[r²SCAN, from the optical spectrum] triclinic Mo8O15N (P1): Drude plasma frequency = 2.51 eV
[PBE0, of the electrons alone, at long wavelengths] Lu2O3 (C2/m): birefringence = 0.087, RI = 1.909 [experiment: Lu2O3 (Ia-3): refractive index 1.9349 (single crystal, at 589.3 nm, small-prism refractometry)]
[Meep, on PBEsol with the gap of HSE06] tetragonal Ti2Pt2AlSb (I-42d), gap: HSE06, wavelength: 365, period: 100, width: 30, height: 150: wire-grid extinction ratio (ER) at λ = 365 nm = 36.3 dB, WGP transmittance at 365 nm = 65 %
[DFT-r2SCAN] hexagonal Hg3Ge18O6N20 (P-6): theoretical band-gap energy = 0.00 eV
[r²SCAN+U] trigonal Au3Cr7O12 (P-31m): ΔHf = -1.89 eV per atom
[DFT-r2SCAN] hexagonal AlB2 (P6/mmm), spin-orbit: if heavy: electrical resistivity due to phonon scattering at 300 K in the direction of highest conductivity (r²SCAN plus any spin-orbit coupling correction) = 3.53 micro-ohm cm, maximum-to-minimum directional resistivity ratio from r2SCAN with any spin-orbit coupling correction = 1.19, ρph(77 K) from Ziman's formula (r2SCAN, with any SOC correction) = 0.11 micro-ohm cm, d ln ρe-ph/dT at T = 300 K (r2SCAN, SOC-corrected where applicable) = 0.551 % per K, electron Drude lifetime τD at T = 300 K from r2SCAN, with spin–orbit correction if any = 14.6 fs, Drude plasma frequency from r2SCAN, SOC-corrected where applicable = 9.19 eV
[DFT-r2SCAN] hexagonal HfGeC6 (P63mc): G = 12 GPa, elastic modulus = 31 GPa
[DFT-r2SCAN] HfZr7O12S4 (P21): G = 89 GPa, elastic modulus = 226 GPa
[DFT-r2SCAN] cubic CoNi3Be4 (Im-3m): G = 140 GPa, elastic modulus = 343 GPa
[r²SCAN+U] Zn3MoO4 (P-4m2), temperature: 300 (remark: without scattering by spins): lattice thermal conductivity along the most conductive direction at 300 K (BTE, r2SCAN+U) = 18.97 W/(m K), r2SCAN+U BTE mean phonon thermal conductivity at 300 K neglecting phonon-isotope scattering = 18.90 W/(m K), κph,a (300 K, r2SCAN+U BTE) = 18.97 W/(m K), r2SCAN+U phonon thermal conductivity in the b direction at 300 K from the Boltzmann transport equation = 18.97 W/(m K), lattice thermal conductivity along the c axis at 300 K (BTE, r2SCAN+U) = 14.56 W/(m K)
[r²SCANh, of the electrons alone, at long wavelengths] hexagonal ScNb3O6 (P6322): birefringence = 1.150, RI = 2.977
[DFT-r2SCAN] trigonal BiIr3S6 (P-31c), (0001) surface: E_vac − E_VBM = 4.06 eV
[DFT-r2SCAN] rhombohedral Al2WCN2 (R3m): energy width ΔE of the transparent range above the lowest plasmon resonance = 0.00 eV, hyperbolic bandwidth = 1.41 eV, C* = 37, L* = 64, a* = 20, CIELAB b* = 30
[r²SCAN+rVV10] monoclinic MgZnSb4 (P21/c): volume per atom = 33.2 Å^3/atom
[DFT-r2SCAN] tetragonal CuAl3As2Te2 (P-4m2): total magnetic moment per atom = 0.00 μB/atom
[DFT-PBEsol] cubic TaMn (Pm-3m), (210) surface, no spin: surface energy σ = 3.63 J/m²
[DFT-r2SCAN] rhombohedral Ca2N (R-3m): ρph(300 K) along the best-conducting direction (r2SCAN) = 6.71 micro-ohm cm, resistivity ratio of the least conductive to the most conductive direction at the r2SCAN level = 21.31, electrical resistivity due to phonon scattering at 77 K, calculated with Ziman's formula and the r2SCAN functional = 0.88 micro-ohm cm, phonon-limited (1/ρ)(dρ/dT) at T = 300 K from r2SCAN = 0.410 % per K, Drude mean free time of electrons at 300 K from the r2SCAN functional = 62.6 fs, intraband plasma energy at the r2SCAN level = 2.82 eV [experiment: plasma energy 2.78 eV (Drude-Lorentz fit to reflectivity)]
[DFT-r2SCAN] Si2(CN2)N2 (Aea2): total magnetic moment per atom = 0.00 μB/atom
[DFT-r2SCAN] Cu2Si2As3P (P21/m): theoretical density = 4.51 g/cm³, energy relative to competing phases = 122 meV per atom, crystal binding energy relative to isolated atoms = 3.65 eV per atom, density of states at the Fermi energy = 0.11 per eV per atom
[DFT-r2SCAN] hexagonal Tc3Ge (P63/mmc), (21-30) surface: work function φ = 4.37 eV
[DFT-r2SCAN] MnP-type PtSi, (210) surface: work function φ = 5.23 eV [experiment: PtSi (Pnma): work function 4.97 eV]
[phonons alone in r²SCAN, at 300 K] tetragonal Li6SnGe (P4/mmm): mean free path of conduction electrons at 300 K with the r2SCAN meta-GGA = 8.4 nm
[DFT-HSE06] orthorhombic Cu3NiPd2O6 (Pmmm): theoretical band-gap energy = 1.25 eV
[AMSET without the carriers' screening of phonons (r²SCAN's bands fitted to HSE06's, with spin-orbit coupling)] orthorhombic SnAs2 (Pbam), temperature: 300, bands: hse06, carriers: electrons, doping: 19: μn at 300 K from AMSET = 1389 cm²/Vs, electron mobility μe at 300 K along the second-highest-mobility axis (AMSET) = 1014 cm²/Vs, relative contribution of polar optical phonons to electron scattering in the pure crystal at 300 K = 87 %, polar optical phonon scattering rate of electrons in the pure crystal at 300 K = 6.1 per ps, AMSET carrier mobility at an n-type doping level of 10¹⁹ cm⁻³ and T = 300 K = 521 cm²/Vs, electrical conductivity σ calculated with AMSET for 10¹⁹ cm⁻³ electron doping at 300 K = 835 S/cm
[MS2] monoclinic SrYAlTiO6 (Pc): theoretical density = 5.27 g/cm³
[r²SCAN+rVV10] cubic Cd7In6Si4As16 (I-43m): bulk modulus = 63 GPa
[Boltzmann equation in the hybrid HSE06] orthorhombic VO (Pmmn), temperature: 300: phonon ⟨Γ/ω⟩ at 300 K (HSE06, BTE) = 0.59 %, wave-like tunneling fraction of κL at 300 K from the Boltzmann transport equation with HSE06 = 0.19 %
[DFT-HSE06] hexagonal InTa7O19 (P-6c2): theoretical direct gap Eg^dir = 3.69 eV, theoretical density = 8.47 g/cm³, energy relative to competing phases = 35 meV per atom
[DFT-PBEsol] tetragonal MgCuGe (P4/nmm): bulk modulus = 81 GPa
[r²SCAN+rVV10] monoclinic LiY3MgAs4 (P2/m): theoretical density = 4.85 g/cm³, energy relative to competing phases = 26 meV per atom, crystal binding energy relative to isolated atoms = 4.68 eV per atom
[DFT-r2SCAN] rhombohedral ScTi2B2N2 (R-3m): G = 217 GPa, elastic modulus = 507 GPa
[DFT-r2SCAN] hexagonal ZrTi (P-6m2): G = 42 GPa, elastic modulus = 111 GPa